First-principles data

formula; space group; theory; mean atomic volume [Å³/atom]; experimental value
Ti2Sn3; Fmmm, no. 69; DFT-r2SCAN; 21.4; -
Ba5Pa3Te12; P-62m, no. 189; DFT-r2SCAN; 40.1; -
Ga2SbP; I-42d, no. 122; DFT-HSE06; 24.2; -
Zn16O15N; Cm, no. 8; B3LYP; 12.3; -
Hf3MoZn2; Cmmm; DFT-r2SCAN; 18.1; -
TlLa(CO3)2; C2/c, no. 15; r²SCAN+rVV10; 14.6; -
Co2PdNb4Se12; C2/m; r²SCAN+rVV10; 21.3; -
Rh3CuZn4; I4/mmm, no. 139; DFT-r2SCAN; 13.1; -
K2Mo2O7; P-1; r²SCAN+rVV10; 15.4; volume = 15.79 Å³/atom (diffraction)
V8N; P42/mnm, no. 136; r²SCAN+rVV10; 12.3; -
In2Te5(I); -; r²SCAN+rVV10; 35.2; In2Te5 (C2/c): volume = 35.19 Å³/atom (diffraction)
Cu7TlP16; P1, no. 1; DFT-r2SCAN; 17.6; -
Ag2CdSiSe3S; Cm, no. 8; r²SCAN+rVV10; 24.3; -
Pt2HgBi; P-6m2, no. 187; r²SCAN+rVV10; 21.2; -
HfRhGa; P-62m; DFT-r2SCAN; 16.5; -
ZrTiMo; Imma, no. 74; DFT-r2SCAN; 18.5; -